Calculated properties

PBEsol gives InGaSeTe (#69) a volume of 26.5 Å³ per atom.

PBE gives beta-Ge$_{3}$N$_{4}$ (#176) ((0001) in-plane biaxial strain of +1%) a volume of 12.9 Å³ per atom.

PBEsol predicts that Ga$_{8}$PAs$_{6}$Sb (#25) ((001) in-plane biaxial strain of -2%) has an average electron effective mass of 0.04 m0.

r2SCAN predicts that a sheet of Sn2S3Se (+6% uniaxial strain along a shortest lattice vector, other dimensions held) has a strain energy per atom of 28.54 meV atom⁻¹ and a uniaxial stress (tension positive) of 3.547 N/m.

EAM (force field) predicts that mu-Mo$_{6}$Co$_{7}$ ((0001) in-plane biaxial strain of +1.6%) has a volume of 13.9 Å³ per atom. Experimentally, unstrained Mo6Co7 (R-3m) has a volume of 12.90 Å³/atom (diffraction).

r2SCAN predicts that TiAl$_{3}$C$_{3}$ (#194) has a density of states within about 0.4 eV of the Fermi energy of 0.218 states/eV per atom.

PET-OMat-S (machine-learned potential) gives MoRu (#187) (at 5 gigapascals) a min. optical phonon freq. at Γ (imag. as negative) of 130.6 cm-1.

WC predicts that ordered Ga$_{0.5}$Al$_{0.5}$Sb (#115) (remark: without LO-TO splitting) has a highest-frequency Γ mode without LO–TO splitting of 324 cm-1.

HSEsol gives In$_{2}$GeSiO$_{7}$ (#8) a calculated band gap E$_{g}$ of 4.22 eV.

PBE predicts that LaMnCo (#74) ((001) in-plane biaxial strain of -3%) has a density of states within about 0.2 eV of the Fermi energy of 0.926 states/eV per atom, a spin polarization near the Fermi level of -14.36 %, a highest spin moment of any atom of 2.735 μB, a strain energy per atom of 9.065 meV atom⁻¹ and a mean in-plane normal stress in the tension-positive convention of -2.700 GPa.

PET-MAD-S 1.6 (machine-learned potential) gives In$_{6}$GaN$_{2}$As$_{5}$ (#160) (remark: without LO-TO splitting) a highest-frequency Γ mode without LO–TO splitting of 529 cm-1.

PBEsol predicts that CuAsTe$_{2}$ (#166) has a min. optical phonon freq. at Γ (imag. as negative) of -53.00 cm-1.

PW91 gives V$_{2}$ZrSnH$_{2}$ (#25) a calculated band gap E$_{g}$ of 0.00 eV.

LDA predicts that MnIrIn2 (Fm-3m) (at 3 GPa) has a mean Fermi velocity ⟨v$_{F}$⟩ of 3.183 10⁵ m/s and a highest spin moment of any atom of 3.390 μB.

r2SCAN predicts that TiTaNbN$_{3}$ (#44) has a unit cell dimension a of 3.059 Å, a lattice parameter b of 4.344 Å, a c-axis length of 9.343 Å, a mass per unit volume of 9.730 g/cm3, an average nearest-neighbour interatomic distance of 2.138 Å and a shortest bond length from Ti to its first coordination sphere of 2.071 Å.

PET-OMat-S (machine-learned potential) predicts that W$_{4}$Ni$_{3}$ (#42) has a bulk modulus of 242 GPa.